Simulation summary

Within HSE06@PBE, YAl₂N₃ (yttrium aluminum nitride) (No. 36) (-1% uniaxial strain along [010]) is found to have a calculated band gap E_g of 3.58 eV.

Within HSE06@PBE, PbZnSSe (P3m1) (at 2 GPa) is found to have a calculated band gap E_g of 1.27 eV.

YSi2NbO8 (I-4m2) was studied in DFT-r2SCAN (remark: doubtful: it includes the strain energy of another functional's geometry), where its E_f equals -3.20 eV atom⁻¹.

Within DFT-PBE, LiVF₄ (lithium vanadium fluoride) (No. 109) is found to have a maximum local spin moment of 1.830 μB.

Within DFT-PBEsol, BaCl₂ (barium chloride) (No. 62) (-2.25% biaxial strain in the (100) plane) is found to have a static dielectric constant ε_0 of 10.0. When unstrained BaCl2 (Pnma) is measured, the static permittivity is 11.4 (293 K, anhydrous).

Within vdW-DF-cx, ordered As₂Se₀.₅S₀.₅ (No. 7) is found to have an atomic volume of 22.4 Å3/atom.

NaLiNb₂O₆ (sodium lithium niobium oxide) (No. 146) was studied in DFT-PBE, where its a equals 5.397 Å, its lattice parameter c equals 14.01 Å, its theoretical density equals 4.395 g/cm³ and its mean distance to the closest neighbouring atom equals 1.960 Å.

Within DFT (LDA), face-centered cubic Co is found to have an average DOS within approximately ±0.2 eV of the Fermi level of 1.210 states/eV per atom, an avg. Fermi velocity v_F of 3.582 10⁵ m/s, a spin polarization P close to the Fermi level of -73.53 % and a maximum local spin moment of 1.655 μB. In experiments on Co (cubic close-packed (fcc), nanocrystalline, Fm-3m), the ordered moment is 1.8 μB (film, 21.6 nm, for Co, 300 K, SQUID magnetometry).

KRbMn2O3 (R-3m) (at 3 GPa) was studied in DFT-HSE06, where its calculated band gap E_g equals 0.00 eV.

Within DFT-PBEsol, Hf3TiAl2C2 (P-3m1) (-0.75% biaxial strain in the (0001) plane) is found to have an average DOS within approximately ±0.4 eV of the Fermi level of 0.356 states/eV per atom, an E_strained − E_unstrained of 1.968 meV per atom and an average in-plane stress (tensile positive) of -2.600 GPa.

Within PBE+D3(BJ), ordered HfS₀.₅Se₁.₅ (No. 156) (+1.2% uniaxial strain along [11-20]) is found to have an atomic volume of 23.7 Å3/atom.

Within DFT-PBE, C₄Ge₂Si₅Sn (No. 156) (+1.5% biaxial strain in the (10-10) plane) is found to have an atomic volume of 15.0 Å3/atom.

Within GFN1-xTB (tight binding), ScGa₃O₆ (scandium gallium oxide) (No. 8) (+1% biaxial strain in the (001) plane) is found to have an atomic volume of 10.9 Å3/atom.

Within vdW-DF2, PPb₂S₆Sc (No. 225) (at 4 GPa) is found to have an average DOS within approximately ±0.2 eV of the Fermi level of 0.602 states/eV per atom.

Within rev-vdW-DF2, rock-salt SbY (No. 225) is found to have a bulk modulus B of 63 GPa. Experimentally, it has a bulk modulus of 66 GPa (NaCl type).

Mo₂Co intermetallic (No. 225) (at 1.5 GPa) was studied in DFT (LDA), where its calculated band gap E_g equals 0.00 eV.

fluorite-type CoSi₂ (No. 225) (-1% biaxial strain in the (001) plane) was studied in PET-OMat-S (machine-learned potential), where its E_strained − E_unstrained equals 2.328 meV per atom and its average in-plane stress (tensile positive) equals -2.794 GPa.

Within PET-OMAD-S (machine-learned potential), HfNbB4 (P6/mmm) is found to have an elastic stiffness c44 of 229.5 GPa, a Poisson's ratio (Voigt–Reuss–Hill average) of 0.179, a polycrystalline longitudinal elastic wave velocity v_l of 7.370 km s⁻¹, a shear sound speed (polycrystalline) of 4.609 km s⁻¹ and a Debye temperature (elastic) of 716.5 K.

Within GFN1-xTB (tight binding), WZ AsGa (-1.5% biaxial strain in the (0001) plane) (remark: without LO-TO splitting) is found to have a highest phonon wavenumber at q = 0 (without LO–TO splitting) of 229 cm^-1. Measurements on AsGa (P63mc) find a highest zone-centre phonon of 267 cm⁻¹ (nanostructure, Raman scattering at room temperature).

Within PET-OMat-S (machine-learned potential), V2Se5 (I4/mmm) is found to have an atomic volume of 35.4 Å3/atom.

Within DFT-PBEsol, CGeSn₂ (No. 115) is found to have a shear sound speed (polycrystalline) of 2.537 km s⁻¹ and a Debye temperature (elastic) of 302.1 K.

Within GFN1-xTB (tight binding), face-centered cubic Ru is found to have a bulk modulus B of 214 GPa. When Ru (P63/mmc) is measured, the bulk modulus is 320.8 GPa (300 K).

Within DFT-PBEsol, CaO₄Se (No. 63) (on the lattice of CaSO4) (remark: without LO-TO splitting) is found to have a highest phonon wavenumber at q = 0 (without LO–TO splitting) of 918 cm^-1.

tetragonal SiS2 (I-42d) was studied in DFT-r2SCAN, where its calculated band gap E_g equals 3.55 eV.